| Crystal | Space group | System | Theory | Remark | Result | experiment |
|---|---|---|---|---|---|---|
| tetragonal TiSrN2 | P4/nmm | at 20 GPa | PBEsol | - | length of lattice vector a 3.732 Å; unit-cell parameter c 7.257 Å; theoretical density 5.374 g cm⁻³; average distance from each atom to its closest neighbor 1.988 Å | TiSrN2 (P4/nmm) at ambient pressure: a = 3.882, c = 7.701 Å (powder, diffraction) |
| tetragonal InS (indium monosulfide) | I4/mcm | +1.5% uniaxial strain along [110] | PET-OMat-S (machine-learned potential) | - | cell volume per atom 27 Å³/atom | unstrained InS (Pnnm): volume 23.29 Å³/atom (diffraction) |
| trigonal ordered ZrSe0.25Te1.75 | P3m1 | - | HSEsol | - | calculated band gap 0.0 eV | - |
| monoclinic ordered Si1.5Ge0.5C | Cm | - | PBEsol | - | cell volume per atom 13 Å³/atom | - |
| tetragonal WTeO6 | P4/mmm | at 5 GPa | r2SCAN | - | length of lattice vector a 3.752 Å; unit-cell parameter c 7.489 Å; theoretical density 6.416 g cm⁻³; average distance from each atom to its closest neighbor 1.873 Å; shortest O–X distance (X in the first shell) 1.867 Å; d_max from O to its first coordination shell 1.877 Å | - |
| ZrGeSi | F222 | - | MS2 | doubtful: it includes the strain energy of another functional's geometry | heat of formation -0.6 eV/atom | - |
| InGaAsSb | Ima2 | - | PBEsol | - | heat of formation -0.1 eV/atom | - |
| orthorhombic Sn2Ag5Pd | Pmm2 | - | rSCAN | - | calculated band gap 0.0 eV | - |